Simulation summary

* IrSF (space group P3m1): DD-RSH-CAM computed direct band gap 3.471 eV
* Pd5Ga (space group P-62m): HSE06 hybrid DFT computed band gap 0.0 eV
* orthorhombic tungsten monophosphide: PET-OMAD-S (machine-learned potential) (remark: without LO-TO splitting) ω_max(Γ) 424 1/cm
* Al2PSb (space group R3m), +1.5% uniaxial strain along [0001]: HSE06 hybrid DFT lowest optical phonon frequency at Γ (imaginary shown as negative) 48.64 1/cm
* LaNb2Al4 (space group I4/mmm): r2SCAN meta-GGA density of states within about 0.2 eV of the Fermi energy 0.817 states/eV per atom
* β-Co2As2O7 (space group C2/m), at 15 GPa: HSE06 hybrid DFT largest atomic spin magnetic moment 2.681 Bohr magnetons
* MoW3 (space group Immm): r2SCAN meta-GGA lowest optical phonon frequency at Γ (imaginary shown as negative) 129.3 1/cm
* Lu3Y2GaN6 (space group P-6m2), at the lattice parameters of Sc3Y2GaN6: r2SCAN meta-GGA lowest optical phonon frequency at Γ (imaginary shown as negative) 74.90 1/cm, mean clamped-ion dielectric constant 6.627, direction-averaged n(0) 2.574
* Mg2Cd2SeTe3 (space group Fmm2): DFT (PBEsol) formation energy from the elements -0.7 eV/atom
* BiSbSe3 (space group R3m), at 3 GPa: rVV10 atomic volume 27 Å^3/atom
* Mg2PbS3 (space group P-3m1), +2% biaxial strain in the (0001) plane: r2SCAN meta-GGA cell length a 3.904 Å, cell parameter along the c axis 9.531 Å, mass density 4.646 g/cc, mean NN distance 2.707 Å, shortest S–X distance (X in the first shell) 2.651 Å, largest S–ligand distance in the first coordination shell 2.955 Å
* NiCuIn4 (space group P4/mmm): DFT-LDA atomic volume 19 Å^3/atom
* Mg2HgZnS4 (space group P3m1), P = 2 GPa: HSE06 hybrid DFT computed direct band gap 2.216 eV
* lithium cyanide (LiCN) (space group R3m): DFT (PBEsol) atomic volume 14 Å^3/atom [measured: LiCN (Pnma): volume 17.69 Å³/atom (diffraction)]
* AlIn2N3 (space group Imm2): r2SCAN meta-GGA computed band gap 0.9 eV
* Ca2AgIn (space group P4/mmm): DFT (PBEsol) (remark: without LO-TO splitting) ω_max(Γ) 201 1/cm
* MoWTe4 (space group P-6m2), superlattice period 1 + 1: rVV10 bulk modulus B0 41 GPa
* AuAlI4 (space group I-4): DFT-LDA formation energy from the elements -0.8 eV/atom
* Sc2PtGa3 (space group P3m1): PET-MAD-S 1.6 (machine-learned potential) c44 56.95 GPa, ν (Hill average) 0.288, longitudinal sound velocity vl (polycrystalline) 4.493 km/s, polycrystalline transverse sound velocity 2.452 km/s, Debye temperature ΘD from the average sound velocity 310.5 K
* SrCaC4N4S4 (space group C2): rev-vdW-DF2 (remark: doubtful: it includes the strain energy of another functional's geometry) formation energy from the elements -0.5 eV/atom
* HfPt2Cu (space group I4/mmm): r2SCAN meta-GGA in-plane ρ0 × λ (⊥ c) 19.60 10⁻¹⁶ Ω m², ρλ figure of merit for c-axis transport 8.314 10⁻¹⁶ Ω m²
* MgHgSe2 (space group R-3m): r2SCAN+D3(BJ) ε(0) 9
* beta-dimagnesium silicide, +1.5% [001]/[110] shear strain: HSE06 hybrid DFT computed band gap 0.5 eV [measured: unstrained Mg2Si (Fm-3m): band gap 0.77 eV (extrapolated to 0 K)]
* Pt3TeS4Se (space group R3): r2SCAN+D3(BJ) formation energy from the elements -0.5 eV/atom
* RuAl (space group P4/mmm): DFT (PBEsol) atomic volume 13 Å^3/atom [measured: RuAl (Pm-3m): volume 13.39 Å³/atom (diffraction)]
* BaZnOSe (space group P3m1): PET-MAD-S 1.6 (machine-learned potential) lowest optical phonon frequency at Γ (imaginary shown as negative) 76.77 1/cm, average κL at room temperature 3.199 W/m·K, phonon thermal conductivity κph in the plane normal to c at room temperature 3.458 W/m·K, c-axis κ_lat at room temperature 2.682 W/m·K, κl,avg (300 K, no isotope scattering) 3.227 W/m·K
* TaNb3C4 (space group Pm-3m): MACE-MPA-0 (machine-learned potential) lowest optical phonon frequency at Γ (imaginary shown as negative) 129.3 1/cm
* MoFeCoPb (space group F-43m): PET-OMat-S (machine-learned potential) G_Hill 31.07 GPa, Young's modulus (Voigt–Reuss–Hill average) 87.02 GPa, c11 165.0 GPa, c12 135.9 GPa, c44 51.36 GPa, ν (Hill average) 0.400
* tolovkite (IrSbS): DFT (PBEsol) ε(0) 22
* ScAl3B8 (space group P6/mmm): SCAN (remark: doubtful: it includes the strain energy of another functional's geometry) mixing energy relative to ScB2 and AlB2 in the P6/mmm structure 8.243 meV/atom
* dipalladium silicide (Pd2Si) (space group Fm-3m): DFT (PBEsol) computed band gap 0.0 eV [measured: Pd2Si (P-62m): band gap 0 eV (a metal, no gap)]
* Cd4SeTe3 (space group Cmmm), on the lattice of Ca4SeTe3: r2SCAN+SOC computed band gap 0.0 eV